According to WC, AuBr [I4₁/amd] (under 4 GPa pressure) has a calculated smallest direct gap of 1.241 eV.
At the GFN1-xTB (tight binding) level, Mo₂W₂S₇Se [Pm] (-1.6% (001) biaxial strain) (remark: doubtful: it relaxed to a cell whose proportions differ from the given one's by over 8%) shows a mean electron mass of 0.89 electron masses.
According to PBEsol, an ultrathin sheet of Sn₃S₄Se₂ (remark: doubtful) has an electron affinity of 5.12 eV.
At the PBEsol level, MoNbCSi [Pmm2] shows a volume of 12.9 Å³ per atom.
At the LDA level, FeNbSb half-Heusler (remark: without LO-TO splitting) shows a top optical phonon of 274 cm⁻¹.
At the PBEsol level, ZnMgSi₂O₆ [R3] (under uniaxial strain of -3.6% in the [11-20] direction) shows an energy relative to the unstrained cell of 13.09 meV/atom and a uniaxial stress, positive in tension of -12.90 GPa.
According to r2SCAN+rVV10, AgSb₂AlSe₅ [P3m1] has a density of states within about 0.2 eV of the Fermi level of 0.163 states/eV per atom.
At the PBE+U level, PbMnF5 [C2/c] shows an energy of formation of -2.77 eV per atom.
At the PET-MAD-S 1.6 (machine-learned potential) level, Nb2Ru4CuAl3 [Amm2] (+0.8% biaxial strain in the (010) plane) shows an energy relative to the unstrained cell of 1.769 meV/atom and a mean in-plane stress, positive in tension of 2.374 GPa.
According to PBEsol, SnS₂ [Fd-3m] has a volume of 23.1 Å³ per atom.
At the LDA level, CaBaAs [I4/mmm] shows a volume of 29.3 Å³ per atom.
At the WC level, ZnO (remark: without LO-TO splitting) shows a top optical phonon of 547 cm⁻¹. In experiments on ZnO (P63mc), the highest zone-centre phonon is 552 cm⁻¹ (the silent B1 mode, at 10 K, by inelastic neutron scattering, on a single crystal).
At the PET-OMat-S (machine-learned potential) level, Al₄NiPt₂Co [I4mm] (+1% (001) biaxial strain) shows a volume of 13.5 Å³ per atom.
At the HSE06@PBE level, K2TaNbO6 [P4/mmm] (at 10 GPa) shows a calculated smallest direct gap of 3.933 eV.
According to PBEsol, AlVScAs [Pm] has a volume of 16.3 Å³ per atom.
According to PET-OMat-S+D3(BJ) (machine-learned potential), Cd₂SSe [P3m1] ((0001) biaxial strain, ε∥ = +1%, ε⊥ = 0) has an energy relative to the unstrained cell of 2.004 meV/atom and a mean in-plane stress, positive in tension of 1.167 GPa.
At the r²SCAN level, AlSc₃N₄ [P2₁/m] (-1.2% (001) biaxial strain) shows a calculated smallest direct gap of 0.569 eV.
At the r²SCAN level, ZrSiO₄ [Pmn2₁] shows a volume of 10.3 Å³ per atom. In the lab, ZrSiO4 (I41/amd) shows a volume of 10.94 Å³/atom (diffraction).
According to MACE-MPA-0 (machine-learned potential), VNbO4 [Cmmm] (-4.5% uniaxial strain along [100]) has a volume of 11.3 Å³ per atom.
At the PET-OMat-S (machine-learned potential) level, GaAl₃N₂As₂ [Fmm2] (applied [001]–[010] shear of +3%) shows an energy relative to the unstrained cell of 3.002 meV/atom and a shear stress of 1.931 GPa.
At the WC+SOC level, BiTl₂K [Fm-3m] shows a density of states within about 0.2 eV of the Fermi level of 0.101 states/eV per atom.
According to LDA, SnSi3O8 [C2] (at 3 GPa) has a volume of 11.7 Å³ per atom.
At the PBEsol level, MgPb₂Se₂Te [P-3m1] (under uniaxial strain of +1.6% in the [0001] direction) shows an energy relative to the unstrained cell of 1.142 meV/atom and a uniaxial stress, positive in tension of 0.858 GPa.
According to SevenNet-l3i5 (machine-learned potential), AlIn₄NAs₄ [Cm] (remark: without LO-TO splitting) has a top optical phonon of 413 cm⁻¹.
At the PBEsol level, Hf₂S₂SeTe [Pm] shows a calculated band gap of 0.00 eV.
At the PET-OMAD-S (machine-learned potential) level, 8H-SiC (-0.8% (10-10) biaxial strain) shows a volume of 10.2 Å³ per atom. As measured, unstrained SiC (8-layer polytype, P63mc) has a volume of 10.34 Å³/atom (diffraction).
According to PET-OMAD-S (machine-learned potential), alpha-PbCsI₃ (remark: without LO-TO splitting) has a top optical phonon of 77 cm⁻¹.
According to GW (G0W0 from LDA), TiSiO₄ [F-43m] has a calculated band gap of 7.20 eV.
At the PBE level, ZnAgLa₂ [P4/mmm] shows a density of states within about 0.2 eV of the Fermi level of 1.069 states/eV per atom and a mean Fermi velocity of 3.015 10⁵ m/s.
At the PBEsol level, HfTi2TaO8 [Imm2] (on the lattice of HfTi2VO8) shows a net moment of 0.07 μB per atom.
At the rigid-ion Morse (force field) level, ZnMgO₂ [P3m1] (+1.2% (0001) biaxial strain) shows a volume of 11.9 Å³ per atom.
At the rev-vdW-DF2 level, SbB₂N₃ [P3m1] (in the AlB₂N₃ lattice) shows a density of states within about 0.4 eV of the Fermi level of 0.102 states/eV per atom.